DFT-PBEsol predicts that a neutral iron monovacancy (VFe) (next to 4 Fe and 8 Mn) in orthorhombic Mn5Fe3 in Cmmm, orthorhombic (32-atom supercell, Mn-rich conditions) (remark: doubtful: the cells may be in different spin or electronic states, so their differences needn't come from the stated change) has a formation energy E_f of 2.45 eV.
hybrid DFT (HSE06) predicts that the (110) monoclinic Hf5CN4 surface in C2/m, monoclinic (film thickness 6.0 Å) has a work function Φ of 3.39 eV.
DFT-PBEsol predicts that rhombohedral Ti2PbN in R-3m, rhombohedral has a cell volume per atom of 15.0 Å3/atom.
Experimentally, bulk InSn (phase not stated) has a band gap of 0 eV (a metal, no gap). DFT-PBEsol gives the (110) surface of InSn in I41/amd (6.9 Å film) a theoretical band gap E_g of 0.00 eV.
hybrid DFT (HSE06) gives P substituting for Te (site 2 of 2) in Cu2CdSnSTe3 in Cm (1 in 12) a theoretical largest eigenvalue gap in the neighborhood of the Fermi level of 0.716 eV and a theoretical E_LUMO − E_HOMO of 0.000 eV.
DFT (r2SCAN) gives G-phase Ti6Co7Al16 a density of states N(E) averaged over approximately E_F ± 0.4 eV of 0.730 states/eV per atom.
hybrid DFT (HSE06) predicts that hexagonal Zr3PtPd2Al3 in P-62m, hexagonal (remark: doubtful: it includes the strain energy of another functional's geometry) has an enthalpy of formation of -0.98 eV/atom.
DFT (r2SCAN) gives monoclinic Hf2Ta2C3 in C2/m, monoclinic a lattice parameter a of 10.82 angstrom, a unit cell dimension b of 3.225 angstrom, a lattice parameter c of 5.485 angstrom, a density ρ of 13.48 g/cm³, a ⟨d_NN⟩ of 2.192 angstrom and a conventional-cell β of 103.8 deg.
PET-OMat-S (machine-learned potential) predicts that hexagonal TaSnSe2 in P6_3/mmc, hexagonal has a cell volume per atom of 24.1 Å3/atom.
DFT (LDA) gives the (110) surface of Hf3FeRh2 in P4/mmm (8.8 Å film) a net spin moment of 0.00 μ_B/atom.
DFT (r2SCAN) gives triclinic Ni2AlSiGe2 in P1, triclinic a density ρ of 6.360 g/cm³, a ⟨d_NN⟩ of 2.411 angstrom, a lattice parameter a of 5.599 angstrom, a unit cell dimension b of 5.600 angstrom, a lattice parameter c of 5.984 angstrom and an average distance from Ge to its 4 nearest neighbors of 2.454 angstrom.
DFT (LDA) gives Au substituting for Pd in Y3PdAg2 in P4/mmm (1 in 4) a density of states N(E) averaged over approximately E_F ± 0.4 eV of 0.785 states/eV per atom.
r²SCAN+D3(BJ) predicts that a neutral selenium monovacancy (VSe) (site 3 of 4) in hexagonal Ga3AlSe4 in P6_3mc, hexagonal (48-site supercell) has an avg. 1NN radial relaxation around the defect (+ outward, − inward) of -0.330 angstrom and a largest atomic shift in the host crystal of 0.332 angstrom.
DD-r²SCANH predicts that orthorhombic SnSiO4 in Cmmm, orthorhombic has a theoretical largest eigenvalue gap in the neighborhood of the Fermi level of 5.591 eV and a theoretical E_LUMO − E_HOMO of 5.591 eV.
HSEsol gives the (010) monoclinic BaCaZn surface in C2/m, monoclinic (film thickness 4.4 Å) a density of states N(E) averaged over approximately E_F ± 0.2 eV of 1.196 states/eV per atom.
rVV10 gives the (110) tetragonal Hf2ZrCo3 surface in P4/mmm, tetragonal (film thickness 8.8 Å) a work function Φ of 4.12 eV.
DFT (r2SCAN) predicts that calcium on the yttrium site (CaY) in cubic Mg2YAu in F-43m, cubic (1-in-8 replacement) (remark: doubtful: the k-mesh, or the interpolation on it, may be too coarse) has a density of states N(E) averaged over approximately E_F ± 0.4 eV of 0.480 states/eV per atom.
HISS gives the (11-20) surface of RuIrNi2Al4 in R-3m (10.4 Å film) (remark: doubtful: it includes the strain energy of another functional's geometry) a γ_surf of 1.87 J/m².
As measured, GaTe (C2/m) has an ionisation energy of 4.95 eV. HISS predicts that a two-dimensional structure of rhombohedral gallium telluride in R-3m, rhombohedral (number of layers: 3) (remark: doubtful: this k-mesh is coarse for a metal) has an ionization potential (IP) of 5.38 eV.
MS-PBEl predicts that hexagonal palladium silicide in P-62m, hexagonal has a density of states N(E) averaged over approximately E_F ± 0.4 eV of 0.212 states/eV per atom.
DFT-PBEsol gives the (010) monoclinic W2Mo2Co surface in Cm, monoclinic (film thickness 4.7 Å) a net spin moment of 0.08 μ_B/atom.
hybrid DFT (HSE06) predicts that trigonal CoNiCu6 in P3m1, trigonal has a theoretical band gap E_g of 0.00 eV.
Experiment gives FePt (P4/mmm) a net moment of 1.7 μB/atom. DFT (LDA) gives L10 iron platinum a net spin moment of 1.59 μ_B/atom.
DFT (LDA) predicts that the (10-10) hexagonal Zr3PtNi2Zn3 surface in P-62m, hexagonal (film thickness 18.0 Å) has a work function Φ of 4.00 eV.